Crystal & Symmetry & Theory & V/N [A^3/atom] & measured \\
\hline
Ba2CuO4 & I4/mmm & r2SCAN meta-GGA & 14.8 & - \\
CdGa$_2$Te$_2$Cl$_4$ & P2/m & r²SCAN+rVV10 & 28.3 & - \\
KNa4LiBi2 & R-3m & r²SCAN+rVV10 & 27.7 & - \\
KIO$_3$ (potassium iodate) & R3c & r²SCAN+rVV10 & 17.1 & KIO3 (P1): volume 17.76 Å³/atom (diffraction) \\
Y$_3$Sc$_2$Si$_3$ & P6$_3$/mcm & r2SCAN meta-GGA & 22.5 & - \\
CaWN$_3$ & P1 & GGA-PBEsol & 13.3 & - \\
Th$_2$TlSb & R$\bar{3}$m & DFT-LDA & 30.9 & - \\
LiMg2CoO4 & Cmmm & r²SCAN+rVV10 & 8.6 & - \\
KPb$_4$S$_5$ & I4/m & GGA-PBEsol & 25.5 & - \\
BaMgAs$_2$O$_7$ & P2$_1$/c & r²SCAN+rVV10 & 14.5 & - \\
low-temperature triclinic iridium ditelluride & - & r²SCAN+rVV10 & 24.4 & IrTe2 (C2): volume 23.77 Å³/atom (100 K, diffraction) \\
KVMoO$_6$ & Cm & r²SCAN+rVV10 & 14.2 & - \\
LuAgTe$_2$ & R$\bar{3}$m & r²SCAN+rVV10 & 27.9 & - \\
Al4CO4 & Cmc21 & HSE06 hybrid DFT & 12.4 & volume 12.46 Å³/atom (diffraction) \\
Li$_2$BaTe$_2$ & I4/mmm & r2SCAN meta-GGA & 28.8 & - \\
KCaF$_3$ (potassium calcium fluoride) & R$\bar{3}$c & r2SCAN meta-GGA & 16.7 & - \\
Ag$_2$BeSiO$_4$ & C222 & r2SCAN meta-GGA & 11.8 & - \\
UTi$_2$TeO$_{10}$ & C2/c & r2SCAN meta-GGA & 12.6 & - \\
Na$_2$LiAlF$_6$ & R3 & r²SCAN+rVV10 & 11.0 & Na2LiAlF6 (P21/c): volume 10.65 Å³/atom (diffraction) \\
CaMgZnP$_2$ & P3m1 & HSE06 hybrid DFT & 20.4 & - \\
Ge2(OH)Br & Cm & r²SCAN+rVV10 & 21.1 & - \\
NbSeCl & R3m & r²SCAN+D4 & 22.4 & - \\
CaAlSi & P63/mmc & r2SCAN meta-GGA & 22.4 & - \\
Te$_4$I$_4$Br$_4$ & I$\bar{4}$ & r²SCAN+D4 & 42.1 & - \\